Calculated properties

With MS1, we obtain for B4 MgS a calculated band gap of 4.43 eV.
With PBEsol+SOC, we obtain for the Co-Pt-Pd compound Co₆PtPd (space group P4/mmm) (+2.4% strain applied along the [110] axis) a calculated band gap of 0.00 eV.
Calculations on the Lu-Nb-Al compound LuNb₂Al₄ (space group I4/mmm) (under biaxial strain of +1% in the (001) plane) with HSE yield a calculated band gap of 0.00 eV.
With BEEF-vdW, we obtain for SnGe₁₂Si (space group R3m) a calculated band gap of 0.00 eV.
With HSE, we obtain for the Ca-Mg-Zn-Cu compound CaMg₅ZnCu (space group C2) a calculated band gap of 0.00 eV.
With r2SCAN+D3(BJ), we obtain for CH₈N₄O₄Te (space group P-1) a calculated band gap of 3.32 eV.
With HSE06+D3(BJ), we obtain for tantalum palladium sulfide (Ta₂PdS₆) (space group C2/m) (under biaxial strain of +2% in the (100) plane) a calculated band gap of 0.42 eV. In experiments on Ta2PdS6 (C2/m), the band gap is 0.82 eV (nanostructure, 3 layers).
With r²SCAN, we obtain for CdMg3Se2Te2 (space group R3m) a calculated band gap of 1.76 eV.
Calculations on L21 Ni₂CuSn with PBEsol+SOC yield a calculated band gap of 0.00 eV.
With r²SCAN, we obtain for Fe₄MnRuPt₄Ni₂ (space group P4mm) a calculated band gap of 0.00 eV.
Calculations on B-Ta₂O₅ (space group C2/c) (under biaxial strain of +1% in the (100) plane) with evGW@r2SCAN yield a calculated band gap of 5.34 eV. When unstrained Ta2O5 (Amm2) is measured, the band gap is 4.0 eV (powder, diffuse reflectance).
Calculations on iron nitride (Fe₄N₃) (space group I4/mmm) (ferromagnetically ordered) with GGA-PBEsol yield a calculated band gap of 0.00 eV.
Calculations on In₃B₃N₄As₂ (space group Amm2) (lattice fixed to that of Ga₃B₃N₄As₂) with vdW-DF-cx yield a calculated band gap of 0.00 eV.
With GGA-PBEsol, we obtain for Sc₃SiSe₂ (space group C2/c) a calculated band gap of 0.00 eV.
Calculations on the Ni-Ag-In compound NiAg₅In₄ (space group C2/m) (under biaxial strain of +2.4% in the (001) plane) with optB88-vdW yield a calculated band gap of 0.00 eV.
With HSE, we obtain for RbReO₃Cl (space group P2₁/m) (remark: doubtful) a calculated band gap of 0.87 eV.
Calculations on scandium niobium oxide (ScNbO₄) (space group Cmmm) with HSE yield a calculated band gap of 3.65 eV. As measured, ScNbO4 (monoclinic wolframite-type, P2/c) has a band gap of 4.8 eV (powder, UV-vis diffuse reflectance).
Calculations on L12 CrPt3 (space group Pm-3m) with HSE12s yield a calculated band gap of 0.00 eV.
Calculations on barium indium tin phosphide (Ba₂InSnP) (space group P2₁/m) with MS0 (remark: doubtful: the gap is so narrow that the bands may be crossed or inverted) yield a calculated band gap of 0.03 eV.
Calculations on LiRhSe2 (space group P-3m1) (at 4 GPa) with LDA (VWN) yield a calculated band gap of 0.33 eV.
Calculations on lithium lanthanum niobium oxide (LiLa₂NbO₆) (space group P2₁/c) with GGA-PBEsol yield a calculated band gap of 3.47 eV.
Calculations on La2PbTiO6 (space group R3) with r2SCANh yield a calculated band gap of 3.54 eV.
With GW (G0W0@HSE06), we obtain for tetragonal rutile SnO₂ a calculated band gap of 3.49 eV. In experiments on it, the band gap is 3.6 eV (300 K, optical).
Calculations on iron thallium nitride (Fe₇TlN₂) (space group P4/mmm) with HSE yield a calculated band gap of 0.00 eV.
With CAM-B3LYP, we obtain for strontium magnesium zirconium oxide (Sr₃MgZr₄O₁₂) (space group P-42m) a calculated band gap of 8.60 eV.
With r²SCAN, we obtain for Mg₂Ti₂Ir₂InAl (space group P-4m2) (under biaxial strain of -0.5% in the (001) plane) a calculated band gap of 0.86 eV.
With DFT-LDA, we obtain for mercury lead telluride (HgPbTe₂) (space group P6₃mc) a calculated band gap of 0.40 eV.
With r²SCAN, we obtain for magnesium tantalum oxide (Mg₄Ta₂O₉) (space group P3) a calculated band gap of 0.00 eV.
With WC, we obtain for KRbCd₂Ir₂Cl₁₂ (space group C2) (+1% strain applied along the [100] axis) a calculated band gap of 2.15 eV.
Calculations on SrLi2S2 (space group I41/amd) with DFT-LDA yield a calculated band gap of 2.86 eV.
Calculations on ZrSiO₄ (space group I4₁/amd) with HSE yield a calculated band gap of 6.52 eV. In experiments on it, the band gap is 7.1 eV (estimate from synchrotron-excited luminescence spectra).
With MS1, we obtain for Nb4SiC5 (space group R3m) (on the lattice of Ge4SiC5) a calculated band gap of 0.00 eV.